1. La2Rh5B4 (space group Fmmm, no. 69): r²SCAN V/N 14.3 Å3/atom [measured: volume = 14.17 Å³/atom (diffraction)]
2. Al3BC (space group P6_3/mmc, no. 194): GGA-PBE B0 143 GPa
3. AgZn2InTe4 (space group I-4): r²SCAN+rVV10 V/N 30.6 Å3/atom
4. Ca2MnO4 (space group I4/mmm, no. 139): r²SCAN+U formation energy from the elements -2.78 eV atom⁻¹
5. AcCmO3 (space group Pnma, no. 62): r²SCAN crystal density 10.12 g/cm³, energy above the convex hull of competing phases 32 meV per atom, cohesive energy 6.68 eV atom⁻¹
6. K3Au3Bi2 (space group R-3m, no. 166): r²SCAN with spin-orbit coupling E_inv (r2SCAN, negative for inverted bands) 0.55 eV
7. VCl2·2H2O (space group Cmcm): r²SCAN+rVV10 crystal density 2.50 g/cm³, energy above the convex hull of competing phases 31 meV per atom, cohesive energy 3.81 eV atom⁻¹
8. LiMn2ZnN (space group P4/mmm, no. 123): r²SCAN largest atom-resolved magnetic moment 3.12 Bohr magnetons, magnetic polarization J 0.00 T, spin polarization ratio at the Fermi energy (absolute value) 0.0 %, lowest energy among non-FM spin configurations, referenced to FM -126 meV per magnetic atom